First-principles data

crystal; space group; case; method; calculated band gap [eV]; expt.
PbTiO3; R3m; -; GW (G0W0 from PBE); 3.95; -
hexagonal cadmium telluride; P63mc; -; PBE0@PBE; 2.24; CdTe (P63mc): band gap = 1.47 eV (film, UV-Vis absorption)
GaAlPBi; Ima2; -; MS2; 0.00; -
CdZn2O3; P3m1; +2% biaxial strain in the (0001) plane; r2SCAN; 0.42; -
RuNb2N3; I4/mmm; -; SCAN; 0.00; -
AgSrAs; P42/mmc; -; LDA; 0.30; -
K2MnPI; Ima2; non-spin-polarized; r2SCAN; 0.00; -
InGaAl2O6; R3; -; HSE06@PBE; 4.61; -